Calculated properties

With LDA (VWN), we obtain for double perovskite Ba2MgWO6 in Fm-3m (at 5 GPa) a calculated bandgap energy of 2.89 eV.
Calculations on ordered In0.5Ga0.5P in P3m1 with PBEsol yield a calculated bandgap energy of 0.61 eV. In experiments on In0.5Ga0.5P (alloy, F-43m), the band gap is 1.9 eV (295 K).
With HSE03, we obtain for In2AlAs3 in P-3m1 a calculated bandgap energy of 0.00 eV.
Calculations on antifluorite Na2Te with PBE yield a calculated bandgap energy of 2.05 eV.